Calculated properties

Ta2AgPdAl2 [C2/m, No. 12], at the lattice parameters of Ta2CuPdAl2 | PBEsol | lowest ω_opt(Γ) (< 0 if imaginary) 71.06 cm⁻¹
Mg2Pb2SnS5 [R3m, No. 160], +2.4% strain applied along the [0001] axis | MACE-MPA-0 (machine-learned potential) | atomic volume 23.1 Å³/atom
LiRuBi2O6 [R3, No. 146] | rVV10 (remark: not the ground state) | largest on-site spin moment 1.887 Bohr magnetons
MgCdCu2O4 [R3m] | r2SCAN | atomic volume 12.5 Å³/atom
CdMg2OTe2 [C222] | PBEsol+D3 (remark: doubtful: it includes the strain energy of another functional's geometry) | ΔE_f -0.92 eV atom⁻¹
SrAlSi [P4/nmm] | PBEsol | theoretical E_g 0.00 eV [experiment: SrAlSi (phase not stated): band gap 0 eV (a metal, no gap)]
YCuMnGe2 [I-4m2, No. 119], +0.75% strain applied along the [110] axis | PBEsol | density of states within about 0.2 eV of the Fermi energy 0.525 states/eV per atom | spin polarization near E_F -26.51 % | largest on-site spin moment 2.895 Bohr magnetons | energy difference ΔE with respect to the unstrained lattice 0.361 meV per atom | uniaxial stress (+ tensile, − compressive) 0.948 GPa
BeMg3Te4 [Cm, No. 8], -1.5% strain applied along the [010] axis | CAM-B3LYP | theoretical minimum vertical band gap 5.906 eV
HfSi [Fm-3m, No. 225] | r²SCAN+rVV10 | density of states within about 0.2 eV of the Fermi energy 0.242 states/eV per atom | mean carrier speed at the Fermi energy 4.799 10⁵ m/s
Hf6CuAg5 [Cmm2, No. 35] | r²SCAN+rVV10+SOC (remark: doubtful: it includes the strain energy of another functional's geometry) | E_mix (ref. HfCu and HfAg, both P4/nmm) 13.29 meV per atom
Ca2NBr [R-3m, No. 166] | HSE06@PBE | theoretical E_g 3.72 eV
Ti2Ni2InSb [I-42d] | WC (remark: doubtful) | electron effective mass 0.74 m_0
Nb2Cr3Co [R-3m] | r2SCAN (remark: without LO-TO splitting) | highest Γ-point phonon frequency 361 cm⁻¹
Ti6InBi [Pm-3] | PBEsol | density of states within about 0.2 eV of the Fermi energy 1.621 states/eV per atom | Hill shear modulus 31.79 GPa | E_Hill 87.50 GPa | stiffness matrix element C11 208.6 GPa | stiffness matrix element C12 72.72 GPa | stiffness matrix element C44 18.06 GPa
LiAgPb2Br6 [R3, No. 146] | MACE-MPA-0 (machine-learned potential) | lowest ω_opt(Γ) (< 0 if imaginary) 32.33 cm⁻¹
Zr2VMo2 [R-3m] | r2SCAN | atomic volume 17.5 Å³/atom
ScTiO [P4/nmm, No. 129] | MACE-MPA-0 (machine-learned potential) | Hill shear modulus 59.66 GPa | E_Hill 153.7 GPa | stiffness matrix element C11 217.2 GPa | stiffness matrix element C12 80.90 GPa | stiffness matrix element C13 86.89 GPa | stiffness matrix element C33 156.1 GPa
TaTiSi [P-62m, No. 189], at the lattice parameters of ZrTiSi | BLYP | theoretical E_g 0.00 eV
ZrPt3B [Pm-3m] | MACE-MPA-0 (machine-learned potential) | atomic volume 15.8 Å³/atom
CoPdNi2 [R3m] | LDA | density of states within about 0.2 eV of the Fermi energy 1.347 states/eV per atom | mean carrier speed at the Fermi energy 2.640 10⁵ m/s | spin polarization near E_F -70.94 % | largest on-site spin moment 1.738 Bohr magnetons
W2Pt3 [I4/mmm, No. 139], at the lattice parameters of Cr2Pt3 | r2SCAN (remark: doubtful: it relaxed to a cell whose proportions differ from the given one's by over 8%) | lowest ω_opt(Γ) (< 0 if imaginary) 86.30 cm⁻¹
Ba4N2Se [Cmcm] | PET-OMat-S (machine-learned potential) | atomic volume 29.6 Å³/atom
SiS2 [Pnnm, No. 58] | HSE06 | atomic volume 16.9 Å³/atom [experiment: SiS2 (I-42d): volume 21.34 Å³/atom (diffraction)]
Sr3Ga2O6 [I4/mmm, No. 139] | SevenNet-0 (machine-learned potential) | Hill shear modulus 51.50 GPa | E_Hill 134.1 GPa | stiffness matrix element C11 162.4 GPa | stiffness matrix element C12 121.6 GPa | stiffness matrix element C13 60.94 GPa | stiffness matrix element C33 204.0 GPa
corundum V2O3 [R-3c], -2% biaxial strain in the (10-10) plane | PBEsol | atomic volume 9.2 Å³/atom [experiment: unstrained V2O3 (R-3c): volume 9.88 Å³/atom (diffraction)]
Be2CuInS4 [I-42m, No. 121], at the lattice parameters of Be2CuGaS4 | evGW0@PBEsol | theoretical minimum vertical band gap 3.093 eV
Cu2Sb-type MnAlGe, -2% strain applied along the [001] axis | r²SCAN+rVV10 | net magnetic moment μ 0.77 μB per atom [experiment: unstrained MnAlGe (Cu2Sb type, P4/nmm): saturation moment per atom 0.567 μB (spontaneous moment)]
Ti5Ge [Cmmm, No. 65] | r2SCAN | atomic volume 16.4 Å³/atom
Pb3Sn3SeS5 [Cm], +0.75% biaxial strain in the (100) plane | r2SCAN (remark: without LO-TO splitting) | highest Γ-point phonon frequency 238 cm⁻¹
GaAl3N4 [R3m], at 8 GPa | r2SCAN | volumetric change -3.512 %
211 MAX phase V2AlC, +1.5% strain applied along the [1-100] axis | r2SCAN | atomic volume 11.9 Å³/atom
BaCu2GeSe4 [I222, No. 23] | HSE06 | atomic volume 26.3 Å³/atom